Calculated properties

Within PET-OMat-S (machine-learned potential), Cd4HgSeTe4 [R3m] is found to have a formation energy of -0.4 eV per atom.
K2HgCl4 [C2/m] was studied in DD-r2SCANH, where its theoretical band gap equals 5.5 eV.
B2 strontium oxide was studied in AM05, where its volume equals 15 Å³ per atom. Measurements on SrO (Fm-3m) find a volume of 17.18 Å³/atom (diffraction).
Hf2GaC [R-3m] was studied in WC, where its density of states within about 0.2 eV of the Fermi level equals 0.285 states/eV per atom and its mean Fermi velocity equals 6.263 10⁵ m/s.
Within HSE, Ir2InGa [P4/mmm] is found to have a formation energy of -0.4 eV per atom.
Within GGA-PBEsol, NbW2 [Cmme] is found to have a volume of 16 Å³ per atom.
Within HSE, SrAuF5 [P-1] is found to have a theoretical smallest direct gap of 4.211 eV.
Within HSE, Ni2Ag3 [R-3m] is found to have a density of states within about 0.2 eV of the Fermi level of 0.232 states/eV per atom and a spin polarisation near the Fermi level of -3.90 %.
InGaAlSb2As [Cc] was studied in HSE, where its volume equals 29 Å³ per atom.
Within DSH, TaAsO5 [P4/nmm] (uniaxial strain ε = -1.2% along [110]) is found to have a theoretical smallest direct gap of 7.511 eV.
Within r²SCAN, Zr2Ti2AsSb [I4mm] (remark: without LO-TO splitting) is found to have a highest zone-center phonon frequency of 324 cm⁻¹.
Pt2CuAl2 [P3m1] was studied in GGA-PBEsol, where its bulk modulus equals 166 GPa.
In2GaAlSb4 [I-4] was studied in r2SCAN+SOC, where its mean electron effective mass equals 0.03 electron masses.
IrCo3GeSi3 [R3] was studied in N12, where its volume equals 12 Å³ per atom.
Within r²SCAN, AlBAs2 [R3m] (-2% uniaxial strain along [1-100]) is found to have a theoretical band gap of 0.5 eV.
Within MACE-MPA-0 (machine-learned potential), PtNi3O6 [R3] is found to have an elastic constant C44 of 65.35 GPa, a Poisson's ratio (Hill average) of 0.314, a longitudinal speed of sound in a polycrystal of 5.512 km/s, a transverse speed of sound in a polycrystal of 2.873 km/s and an elastic Debye temperature of 440.1 K.
Within GGA-PBEsol, W2Rh2CuAl3 [P4mm] (using the W2Ag2CuAl3 cell parameters) is found to have a density of states within about 0.2 eV of the Fermi level of 0.524 states/eV per atom.
vanadium(V) oxide (V2O5) [C2/m] was studied in mTASK, where its theoretical band gap equals 1.9 eV. As measured, V2O5 (orthorhombic, Pmmn) has a band gap of 2.24 eV (semiconducting state, below transition temperature).
YNi3Mn2 [P6/mmm] was studied in HSE, where its theoretical band gap equals 0.0 eV.
CsPS2 [R-3m] was studied in GGA-PBEsol, where its bulk modulus equals 50 GPa.
KInS [P21/m] ((001) biaxial strain, ε_∥ = +3%, ε_⊥ = 0) was studied in GGA-PBEsol (remark: without LO-TO splitting), where its highest zone-center phonon frequency equals 216 cm⁻¹.
Within r2SCAN+SOC, TaRh2Al [Fm-3m] is found to have a density of states within about 0.2 eV of the Fermi level of 0.932 states/eV per atom.
Cu6SnWSe4S4 [Imm2] was studied in PET-MAD-S 1.6 (machine-learned potential) (remark: without LO-TO splitting), where its highest zone-center phonon frequency equals 413 cm⁻¹.
RbCaH2F [P4/mmm] was studied in N12, where its static dielectric constant equals 13.